Computed values

## Ag2NiSn (Fm-3m), pressurized to 12 GPa
LDA results
volume per atom: 14.8 Å³ per atom

## alpha-cristobalite silica, (001) biaxial strain, ε = +1.2%
PBEsol results
volume per atom: 15.4 Å³ per atom
observed: unstrained SiO2 (P41212): volume = 14.27 Å³/atom (296 K, diffraction)